| Formula | Space group | System | experiment | Functional | Remark | Result |
|---|---|---|---|---|---|---|
| ZnSnBr<sub>6</sub> | - | free-standing 2D crystal, ε<sub>biax</sub> = +4% in plane | - | PET-OMAD-S (machine-learned potential) | - | energy relative to the unstrained cell 12.99 meV/atom; mean in-plane stress, positive in tension 1.039 N/m |
| NaHZr2O5 | Cm | - | - | PBE | - | volume 13 Å³ per atom |
| HfSiO<sub>4</sub> | Cmmm, orthorhombic | keeping the TiSiO<sub>4</sub> lattice | unstrained HfSiO4 (amorphous): band gap = 6.0 eV | PBE0 | - | calculated band gap 4.2 eV |
| Li4In2PbSn | R-3m | - | - | LDA (VWN) | - | density of states within about 0.2 eV of the Fermi level 0.347 states/eV per atom |
| Fe<sub>3</sub>Si | Fm-3m, cubic | - | ordered moment = 2.15 μB (Cu2MnAl type, for Fe, Fe II site) | PBEsol | - | mean Fermi velocity 2.210 10⁵ m/s; largest spin moment on one atom 2.447 μB |
| NiCo2Si2 | P3m1 | - | - | LDA | - | energy of formation -0.5 eV per atom |
| Pd<sub>2</sub>SeTe | P-6m2, hexagonal | - | - | PBE | - | volume 20 Å³ per atom |
| SiGeO<sub>4</sub> | P1, triclinic | - | - | PBE | doubtful | hole mass (harmonic mean over directions) 5.552 m_e |
| naquite (FeSi) | - | under an applied pressure of 4 GPa | FeSi (cubic FeSi (B20), P213) at ambient pressure: smallest direct gap = 0.07 eV (single crystal, 7 K, spectroscopic ellipsometry) | PBE | doubtful: the gap is so narrow that the bands may be crossed or inverted | calculated smallest direct gap 0.171 eV |
| Ta<sub>2</sub>NbSi<sub>6</sub> | C222, orthorhombic | biaxially strained by +2% in the (001) plane | - | PBE | doubtful: the average over energy may be far from the value at the Fermi level itself, and can even change the other way | density of states within about 0.2 eV of the Fermi level 0.354 states/eV per atom |
| BaSrTi<sub>2</sub>O<sub>6</sub> | Cm, monoclinic | +1.5% shear deformation between [100] and [010] | - | WC | doubtful | hole mass (harmonic mean over directions) 1.181 m_e |
| CoPdSbAs | Pmm2, orthorhombic | biaxially strained by -1.2% in the (001) plane | - | r2SCAN | - | volume 17 Å³ per atom |